Calculations on CuSbSe2 (#160) with HSE06 yield a theoretical band gap of 0.00 eV. As measured, CuSbSe2 (Pnma) has a band gap of 1.04 eV (powder, diffuse reflectance).
With r2SCAN+rVV10, we obtain for Tl2K3Br5 (#12) a theoretical band gap of 3.92 eV.
Calculations on Al5Bi3S12 (#230) with HSE06 yield a theoretical band gap of 2.82 eV.
With HSE06, we obtain for Zn2PbBaF8 (#82) a theoretical band gap of 6.55 eV.
Calculations on RbN5 (#59) with r2SCAN+rVV10 yield a theoretical band gap of 3.31 eV.
With r²SCAN, we obtain for BiAu2Pd6 (#12) a theoretical band gap of 0.00 eV.
With GW (G₀W₀@HSE06), we obtain for Ti2CaO4 (#63) a theoretical band gap of 2.50 eV.
Calculations on NaK3Te2O8 (#164) with HSE06 yield a theoretical band gap of 4.51 eV.